Computed values

Cd7ZnS2Se6 (space group Pm); DFT-HSE06; calculated largest energy gap near the Fermi level 1.628 eV; calculated ε(lowest unoccupied) − ε(highest occupied) 1.628 eV
Ga2AlSb3 (space group Cm), neutral Ga vacancy, 36-atom cell; AM05; calculated largest energy gap near the Fermi level 0.383 eV; calculated ε(lowest unoccupied) − ε(highest occupied) 0.000 eV
CuBC4N4 (space group No. 215), phosphorus substitutional on nitrogen, sublattice concentration 1/16; r2SCAN0; calculated largest energy gap near the Fermi level 4.969 eV; calculated ε(lowest unoccupied) − ε(highest occupied) 4.969 eV
Ta2O5 (space group No. 63), neutral oxygen vacancy (site 2 of 3), calculated in a cell of 42 atoms; TPSSh; calculated largest energy gap near the Fermi level 3.814 eV [expt.: undoped Ta2O5 (phase not stated): band gap = 4.0 eV]
BaFe2P2O8 (space group No. 148); DFT-HSE06 (remark: doubtful); calculated largest energy gap near the Fermi level 2.934 eV; calculated ε(lowest unoccupied) − ε(highest occupied) 2.934 eV [expt.: optical gap = 1.5 eV (optical spectroscopy)]
Zn6S5Se (space group No. 5); DD-r2SCANH; calculated largest energy gap near the Fermi level 3.566 eV; calculated ε(lowest unoccupied) − ε(highest occupied) 3.566 eV
stannite-type Cu2ZnSnS4, cobalt substitutional on copper, sublattice concentration 1/8; sX-LDA (remark: doubtful: the moment doesn't fit the electron count, so bands are partly filled on this k-mesh); calculated largest energy gap near the Fermi level 1.112 eV; calculated ε(lowest unoccupied) − ε(highest occupied) 0.000 eV; M_tot per cell 2.75 μ_B; maximum atom-resolved spin moment 2.763 μ_B
CdCN2 (space group No. 166), germanium substitutional on nitrogen, 3.85% Ge substitution; SOGGA11; calculated largest energy gap near the Fermi level 1.832 eV; calculated ε(lowest unoccupied) − ε(highest occupied) 0.000 eV
Al6P4AsSb (space group No. 6); DFT-HSE06; calculated largest energy gap near the Fermi level 1.242 eV; calculated ε(lowest unoccupied) − ε(highest occupied) 1.242 eV
H4CoO2Br2 (space group No. 12); SOGGA11-X (remark: doubtful); calculated largest energy gap near the Fermi level 6.545 eV
ordered CdSe0.5Te0.5 (space group No. 25), neutral tellurium vacancy (site 1 of 3), calculated in a cell of 24 atoms; r2SCAN+D3(BJ); calculated largest energy gap near the Fermi level 1.078 eV; calculated ε(lowest unoccupied) − ε(highest occupied) 1.078 eV
Hg2Zn2OF6 (space group No. 227), neutral fluorine vacancy, calculated in a cell of 44 atoms; DFT-PBEsol; calculated largest energy gap near the Fermi level 0.649 eV; calculated ε(lowest unoccupied) − ε(highest occupied) 0.000 eV
InAlAsSb (space group No. 115); DD-PBE0; calculated largest energy gap near the Fermi level 0.615 eV; calculated ε(lowest unoccupied) − ε(highest occupied) 0.615 eV
Cu3AsS4 (space group Pmn21); r2SCAN+D3(BJ); calculated largest energy gap near the Fermi level 0.955 eV; calculated ε(lowest unoccupied) − ε(highest occupied) 0.218 eV [expt.: band gap = 1.24 eV]
MgCd2Zn4S7 (space group No. 8), arsenic substitutional on sulfur (site 6 of 7), sublattice concentration 1/14; DFT-r2SCAN; calculated largest energy gap near the Fermi level 1.613 eV; calculated ε(lowest unoccupied) − ε(highest occupied) 0.000 eV
GaAlAsSb (space group R3m); DFT-HSE06; calculated largest energy gap near the Fermi level 0.470 eV; calculated ε(lowest unoccupied) − ε(highest occupied) 0.470 eV
Ga8P6AsSb (space group Amm2), neutral Ga vacancy (next to 1 As, 2 P and 1 Sb), 32-atom cell; DFT-r2SCAN; calculated largest energy gap near the Fermi level 0.451 eV; calculated ε(lowest unoccupied) − ε(highest occupied) 0.000 eV
scheelite-type ZrSiO4, arsenic substitutional on oxygen, sublattice concentration 1/16; DFT-HSE06; calculated largest energy gap near the Fermi level 1.607 eV; calculated ε(lowest unoccupied) − ε(highest occupied) 1.607 eV; M_tot per cell 1 μ_B; maximum atom-resolved spin moment 0.337 μ_B [expt.: undoped ZrSiO4 (phase not stated): band gap = 6.5 eV]
rock-salt ZnO, hydrogen substitutional on oxygen, sublattice concentration 1/16; DFT-HSE06; calculated largest energy gap near the Fermi level 3.063 eV; calculated ε(lowest unoccupied) − ε(highest occupied) 0.000 eV [expt.: undoped ZnO (phase not stated): band gap = 3.4 eV (bulk, experimental value)]
Sr2GeO4 (space group No. 14); DD-r2SCANH; calculated largest energy gap near the Fermi level 6.954 eV; calculated ε(lowest unoccupied) − ε(highest occupied) 6.954 eV
K2SrSnBr6 (space group No. 146); DFT-HSE06; calculated largest energy gap near the Fermi level 4.169 eV; calculated ε(lowest unoccupied) − ε(highest occupied) 4.169 eV
CaGeO3 wollastonite (space group No. 2), gold substitutional on germanium (site 2 of 3), sublattice concentration 1/6; vdW-DF-C09; calculated largest energy gap near the Fermi level 1.702 eV; calculated ε(lowest unoccupied) − ε(highest occupied) 0.337 eV
Y2I2Cl (space group No. 12), ytterbium substitutional on yttrium (next to 1 Cl), sublattice concentration 1/12; HSE06+D3(BJ); calculated largest energy gap near the Fermi level 0.801 eV; calculated ε(lowest unoccupied) − ε(highest occupied) 0.000 eV
Na3Sr2CaSb2Bi (space group No. 38), neutral strontium on the calcium site, calculated in a cell of 36 atoms; B3LYP; calculated largest energy gap near the Fermi level 1.743 eV; calculated ε(lowest unoccupied) − ε(highest occupied) 1.743 eV